LuCuO₂ (space group R3̄m), +1% equibiaxial strain in (101̄0); HSE06; lattice parameter along the a axis 3.434 angstrom; c-axis lattice parameter 17.30 angstrom; volumetric mass density 7.559 g/cm³; average distance from each atom to its closest neighbor 1.938 angstrom; shortest bond length from Cu to its first coordination sphere 1.837 angstrom; longest Cu bond length in the first coordination shell 1.837 angstrom
FeAlO₄ (space group P2₁/c); r2SCAN (remark: not the ground state); Debye temperature (elastic) 851.5 K
Tl2Ti2O7 (space group C2/m); SevenNet-0 (machine-learned potential); VRH shear modulus G 24.53 GPa; Young's modulus E in the Hill approximation 67.53 GPa; maximum zone-centre vibrational frequency of the computational cell 767.1 1/cm; Hill-averaged Poisson ratio 0.377; vL (polycrystal) 4.481 km s⁻¹; vt (polycrystal) 1.993 km s⁻¹
CrHfAs₂ (space group P3̄m1), +2% equibiaxial strain in (0001); HSEsol; computed bandgap energy 0.00 eV
KAuC₂ (space group P4₂/mmc), +1.2% equibiaxial strain in (001); r2SCAN; lattice parameter along the a axis 5.213 angstrom; c-axis lattice parameter 7.378 angstrom; volumetric mass density 4.309 g/cm³; average distance from each atom to its closest neighbor 1.931 angstrom; shortest bond length from C to its first coordination sphere 1.243 angstrom; longest C bond length in the first coordination shell 1.243 angstrom
ordered Si₀.₅Sn₀.₁₂₅Ge₀.₃₇₅ (space group P1); HSEsol; volume 22.2 Å³/atom
CaAg2SnSe4 (space group I-4); r2SCAN0; computed direct gap Eg,dir 2.282 eV
MoCo (space group P4/mmm), -2% biaxial strain in the (001) plane; BEEF-vdW; DOS within ~0.2 eV of EF 0.656 states/eV per atom; mean Fermi speed 5.429 10⁵ m/s; strain energy 15.04 meV atom⁻¹; mean in-plane normal stress in the tension-positive convention -9.343 GPa
Pt₄Cu (space group I4/m); r2SCAN+D3(BJ); volume 14.4 Å³/atom
zinc-blende ZnSe (space group F-43m), +3% uniaxial strain along [001], other dimensions held; LDA (remark: without LO-TO splitting); ω_max(Γ) 208 1/cm; vs expt.: unstrained ZnSe (zinc blende, F-43m): highest zone-centre phonon 205 cm⁻¹ (powder, 300 K, Raman scattering)
B1 vanadium carbide; PET-MAD-S 1.6 (machine-learned potential); volume 8.9 Å³/atom; vs expt.: volume 9.14 Å³/atom (diffraction)
VW (space group P4/nmm); HSE06; computed bandgap energy 0.00 eV
ZnMoO₄ (zinc molybdate) (space group I4₁/a), P = 12 GPa; HSE06; computed bandgap energy 2.98 eV; vs expt.: ZnMoO4 (wolframite, P2/c) at ambient pressure: band gap 3.22 eV
Ga6Se5S (space group Cm); PET-OMat-S+D3(BJ) (machine-learned potential); VRH shear modulus G 18.05 GPa; Young's modulus E in the Hill approximation 45.28 GPa; maximum zone-centre vibrational frequency of the computational cell 311.8 1/cm; alloy formation enthalpy from the R3̄m parent compounds GaS and GaSe 2.661 meV atom⁻¹; Hill-averaged Poisson ratio 0.254
SrGe₂Bi (space group P4/mmm); r2SCAN (remark: doubtful); mean Fermi speed 5.678 10⁵ m/s
LaAlIn₂O₆ (space group R3̄); optPBE-vdW; volume 14.3 Å³/atom